First-principles data

1. CsMgCl3 in P63/mmc: r2SCAN+rVV10 crystal density 3.19 g/cm3, E<sub>hull</sub> (compound itself excluded from the hull) -26 meV atom⁻¹, cohesive energy of the solid 3.66 eV/atom [measured: density 3.09 g/cm³ (hexagonal, CsNiCl3 type, single crystal, X-ray density)]
2. WK<sub>3</sub>P<sub>3</sub> in Cmc2<sub>1</sub>, No. 36: r2SCAN+rVV10 crystal density 3.00 g/cm3, cohesive energy of the solid 3.55 eV/atom, density of states at the Fermi energy 0.199 per eV per atom
3. SnP<sub>2</sub>S<sub>6</sub> in R3, No. 146: G0W0 from r2SCAN theoretical E<sub>g</sub> (G0W0) 2.25 eV [measured: band gap 2.3 eV (layered rhombohedral R3, single crystal, UV-Vis-NIR transmission)]
4. Al<sub>2</sub>Ga<sub>4</sub>La<sub>3</sub>Sr in Amm2, No. 38: r2SCAN, for its lowest face E<sub>surf</sub> 0.43 J/m^2, work function 2.31 eV
5. BCl<sub>3</sub> at 250 °C: B3LYP-D3(BJ) saddle energies with OrbMol vibrations in transition-state theory log10 selectivity towards oxide -3.89
6. Ce<sub>4</sub>H<sub>7</sub>N<sub>7</sub> in Pm, No. 6: GGA-PBEsol magnetic moment 0.0 μB/atom
7. PbTiO4 in P-421m: r2SCAN meta-GGA magnetic moment 0.0 μB/atom
8. rock-salt tantalum(IV) carbide in Fm-3m, No. 225: GGA-PBE atomic volume 11 A^3/atom [measured: volume 11.04 Å³/atom (diffraction)]
9. Ca3Si4 in Immm: r2SCAN meta-GGA theoretical bandgap energy 0.0 eV [measured: Ca3Si4 (P63/m): band gap 0.63 eV (indirect; film composition close to Ca3Si4)]
10. AcNiGe2 in Pmmn, (001) surface, no spin: r2SCAN meta-GGA specific surface energy 1.0 J/m^2
11. cubic (3C) BP film 6 microns thick with a dopant density of 1 x 10^16 cm^-3: VASP (PBE) (remark: an upper limit) log₁₀ tunnelling current density at breakdown -20 A/cm²
12. titanium(IV) oxybromide in C2/m, No. 12: HSE06+D3 theoretical smallest direct gap 2.49 eV, crystal density 4.42 g/cm3 [measured: TiOBr2 (phase not stated): density 3.42 g/cm³ (293 K)]
13. ordered CsI<sub>0.5</sub>Br<sub>0.5</sub> in Pmma, No. 51, Ba on the Cs site: HSE06 hybrid DFT HSE06 defect acceptor level above the VBM 4.90 eV
14. cadmium gallium sulfide in I-42m, No. 121: r2SCAN+rVV10 magnetic moment 0.0 μB/atom
15. STF-framework SiO<sub>2</sub> at a temperature of 380 K and a pressure of 1 bar: PBE-D3(BJ) energy relative to quartz 10.8 kJ/mol per T
16. ZnTe with 10^17.9 arsenic dopant atoms per cubic centimetre, synthesized at 1000 °C with the anion share set to 0.28: HSE (33% exact exchange) defect energies in mass action (remark: in holes, at the solubility limit) log₁₀(doping limit/cm⁻³) 19.69
17. Ca<sub>2</sub>Sb in I4/mmm, No. 139: r2SCAN+rVV10 crystal density 3.58 g/cm3, E<sub>hull</sub> (compound itself excluded from the hull) -3 meV atom⁻¹, cohesive energy of the solid 3.47 eV/atom [measured: Ca2Sb (I4mm): density 3.65 g/cm³ (single crystal)]
18. CuPtPd in C2/m, No. 12, (001)-oriented surface: RPBE adsorption energy of atomic oxygen at the GGA-RPBE level 1.15 eV, E<sub>ads</sub> of OH (RPBE) 0.34 eV, RPBE ΔΔE_ads (O − OH) 0.81 eV
19. GaRhF6 in R-3: r2SCAN meta-GGA formation energy from the elements -2.3 eV/atom
20. UTl<sub>3</sub>KO<sub>5</sub> in Cm, No. 8: HSE06 hybrid DFT theoretical bandgap energy 2.9 eV
21. HgAsO<sub>3</sub> in P-31m, No. 162, (10-11)-oriented surface: HSE06, with the vacuum from r2SCAN+rVV10 IP (HSE06) 7.68 eV, HSE06 electron affinity of the most stable surface 5.09 eV
22. Ni<sub>16</sub>Dy<sub>6</sub>Ge<sub>7</sub> in Fm-3m, No. 225: r2SCAN meta-GGA (remark: 4f moments left out) magnetic moment 0.0 μB/atom
23. Hf<sub>3</sub>GeO<sub>8</sub> in I-42m, No. 121: r2SCAN meta-GGA crystal density 9.43 g/cm3, E<sub>hull</sub> (compound itself excluded from the hull) 12 meV atom⁻¹, cohesive energy of the solid 7.11 eV/atom
24. cadmium phosphinate in C2/c, No. 15: r2SCAN+U, scaled to measurement r2SCAN+U-derived photon energy of Mn(II) emission 2.08 eV
25. 1.5 µm Ga<sub>4</sub>AsP<sub>3</sub> film with a doping density of 1 × 10^15 cm^-3: GGA-PBEsol energy relative to the phase-separated binaries 6.5 meV atom⁻¹
26. V<sub>2</sub>Si<sub>2</sub>O<sub>9</sub> in P3m1, No. 156: DD-r2SCANH offset of the lowest direct gap above the band gap computed with DD-r²SCANH 0.02 eV
27. NaCl-type yttrium monoantimonide, (100)-oriented surface: GGA-PBE E<sub>vac</sub> − E<sub>F</sub> 4.1 eV
28. NiCuSr<sub>2</sub>N<sub>2</sub> in Pmmm, No. 47, (010)-oriented surface, spin-unpolarized: r2SCAN meta-GGA specific surface energy 1.1 J/m^2
29. Pd<sub>2</sub>Sb in P-62m, No. 189: r2SCAN meta-GGA magnetic moment 0.0 μB/atom
30. γ-tin difluoride in P4<sub>1</sub>2<sub>1</sub>2, No. 92: HSE06 hybrid DFT theoretical bandgap energy 4.2 eV
31. Cd<sub>2</sub>Ge<sub>5</sub>Se<sub>12</sub> in I-4, No. 82: r2SCAN+rVV10 crystal density 4.92 g/cm3, E<sub>hull</sub> (compound itself excluded from the hull) 10 meV atom⁻¹, cohesive energy of the solid 3.30 eV/atom
32. Pd<sub>2</sub>BaP<sub>2</sub> in P4/mmm, No. 123: r2SCAN meta-GGA formation energy from the elements -0.9 eV/atom